niobium pentoxide (Nb2O5) (space group P1, triclinic) / r2SCAN / enthalpy of formation -2.85 eV atom⁻¹; vs experiment: Nb2O5 (phase not stated): formation enthalpy = -455.2 kcal/mol (298 K, combustion calorimetry)
Ba4PtSe3 (space group R-3m) / r2SCAN+rVV10 / mass per unit volume 5.81 g/cm³ / E_compound − E_competing phases 51 meV/atom / energy of cohesion 4.85 eV atom⁻¹
Rb2TiAs2 (space group Ibam, orthorhombic) / r2SCAN, of the electrons alone, at long wavelengths / birefringence 1.726 / optical index n 2.803
LiTmSn2 (space group Cmcm, orthorhombic) / r2SCAN / volume 22.8 Å³ per atom
Na7Ca5O4 (space group R-3m, rhombohedral) / r2SCAN / mass per unit volume 1.84 g/cm³ / E_compound − E_competing phases 72 meV/atom / energy of cohesion 3.37 eV atom⁻¹ / density of states at the Fermi level 0.31 per eV per atom
cobaltite (cobalt sulfarsenide) / r2SCAN / volume 14.3 Å³ per atom; vs experiment: volume = 14.51 Å³/atom (diffraction)
TcP (space group Pnma, orthorhombic) / isotropic Eliashberg theory in PBEsol / superconducting critical temperature Tc from the isotropic Eliashberg equations 2.7 K
KBeP (space group P63/mmc, hexagonal) / DD-RSH-CAM / computed band gap 2.27 eV
Ca2BN2(N3) (space group C2/m, monoclinic) / r2SCAN / mass per unit volume 2.18 g/cm³ / E_compound − E_competing phases 43 meV/atom / energy of cohesion 5.13 eV atom⁻¹
Y2CdGe2 (space group P4/mbm) / r2SCAN / total magnetic moment per atom 0.00 μB/atom
NbS2I2 (space group P-1, triclinic) / r2SCAN+rVV10 / electron density-of-states effective mass 2.07 mₑ / electron effective mass in the lightest direction 0.72 mₑ / electron effective mass in the heaviest direction 10.64 mₑ / energy separation to the next conduction band at the CBM 0.61 eV / hole DOS mass 3.43 mₑ / mh* along the lightest direction 1.33 mₑ
diiron nitride (Fe2N) (space group P-1, triclinic) / r2SCAN / enthalpy of formation -0.02 eV atom⁻¹; vs experiment: Fe2N (ζ orthorhombic, Pbcn): formation enthalpy = -0.9 kcal/mol
TaNb2GaC2 (space group P63/mmc) / r2SCAN / mass per unit volume 9.60 g/cm³ / energy of cohesion 7.15 eV atom⁻¹ / density of states at the Fermi level 0.111 per eV per atom
rubidium lead bromide (RbPbBr3) (space group P4/mbm, tetragonal) / r2SCAN+rVV10 / enthalpy of formation -1.42 eV atom⁻¹
cadmium orthosilicate (Cd2SiO4) (space group I-42m, tetragonal) / HSE06 / volume 15.4 Å³ per atom
FeNiSi2 (space group P21), element: Ni / r2SCAN, harmonic / r2SCAN frequency of the lowest optical mode at Γ (negative values denote imaginary frequencies) 173 cm⁻¹ / r2SCAN frequency of the highest-lying Γ phonon before the LO-TO correction 459 cm⁻¹ / softest cell-doubling zone-boundary phonon in r2SCAN (imaginary frequencies given as negative) 137 cm⁻¹ / r²SCAN minimum phonon frequency (negative if imaginary, otherwise set to 0) 0 cm⁻¹ / r²SCAN maximum phonon frequency ω_max 484 cm⁻¹ / average phonon frequency (r2SCAN) 288 cm⁻¹
K2SnS3 (space group Cmc21) / DD-r2SCANH with spin-orbit coupling / DD-r2SCANH minimum direct gap minus fundamental gap 0.00 eV
LaTc2Si2B (space group P4/mmm, tetragonal) / r2SCAN / enthalpy of formation -0.68 eV atom⁻¹
monoclinic N2O4 (space group P21/c) / the Bethe-Salpeter equation (on r2SCAN's bands) / lowest singlet exciton binding energy from the Bethe–Salpeter equation 3.510 eV / lowest-exciton singlet-triplet energy gap ΔEST 500.4 meV
Na3MgPd2Hg4 (space group P4/mbm, tetragonal), wavelength: 633, thickness: 10 / PBEsol / b* value 5 / C* (CIE L*C*h) 5 / α_sol (flat surface) 30 % / visible light transmission (VLT) at 10 nm film thickness 32 % / energy width of the hyperbolic regime 0.00 eV / polarised reflectance contrast ΔR at 633 nm 6 points
Nb2O2Br3Cl (space group P1, triclinic) / r2SCAN+D4 / computed Kane energy parameter of the lowest vertical band-to-band transition 0.00 eV
MgIr2Ga (space group Fm-3m, cubic) / a learned potential, Reuss's bound at 300 K, on a structure that the potential relaxed and DFT didn't / MLIP-predicted bulk modulus (Reuss average) at 300 K 198 GPa
LaCl9 (space group P3, trigonal) / r2SCAN+rVV10 / volume 29.9 Å³ per atom
aluminum oxybromide (AlOBr) (space group Pmmn, orthorhombic) / r2SCAN+rVV10 / maximum zone-center phonon frequency without the nonanalytic correction 793 cm⁻¹ / dominant Raman peak position (120–400 cm⁻¹ window) 166 cm⁻¹ / Raman scattering efficiency of the strongest peak in the 120–400 cm⁻¹ range 198.5 10⁻⁹ per cm and steradian / total Raman scattering efficiency in the 120–400 cm⁻¹ range (excluding LO modes) 199.6 10⁻⁹ per cm and steradian / integrated intensity of the strongest Raman peak between 120 and 400 cm⁻¹ relative to the whole spectrum 73 %
SrMgBiH (space group R-3m) / PBEsol / mass per unit volume 5.16 g/cm³
CaTaP2 (space group P63/mmc, hexagonal) / PBE / mass per unit volume 6.07 g/cm³ / E_compound − E_competing phases 117 meV/atom / energy of cohesion 5.17 eV atom⁻¹ / density of states at the Fermi level 0.71 per eV per atom
niobium oxide dibromide (NbOBr2) (space group P-1, triclinic) / r2SCAN+D4 with independent particles and HSE06's gap / spread in the absorption edge across light polarizations 1.39 eV
barium tantalum oxynitride (BaTaO2N) (space group P4mm, tetragonal) / DD-r2SCANH with spin-orbit coupling / DD-r2SCANH minimum direct gap minus fundamental gap 0.18 eV
Cs2HfSe2S (space group Cmcm, orthorhombic) / HSE06 / computed band gap 2.45 eV
BaCuTeF (space group P21/m, monoclinic) / r2SCAN / computed Eg^dir 1.37 eV; vs experiment: BaCuTeF (P4/nmm): band gap = 2.3 eV
antifluorite lithium selenide / a calculation of effective masses (r2SCAN on HSE06's structure, without spin-orbit coupling) / r²SCAN mean hole effective mass mh* 1.01 mₑ / electron density-of-states effective mass 0.81 mₑ / electron effective mass in the lightest direction 0.38 mₑ / electron effective mass in the heaviest direction 0.38 mₑ / energy separation to the next conduction band at the CBM 3.40 eV / hole DOS mass 3.25 mₑ
K2PtH2 (space group Fddd, orthorhombic), gap: G0W0 / the Bethe-Salpeter equation (on r2SCAN's bands, from G0W0's gap) / computed excitation energy of the lowest bright exciton (using the G0W0 quasiparticle gap) 2.42 eV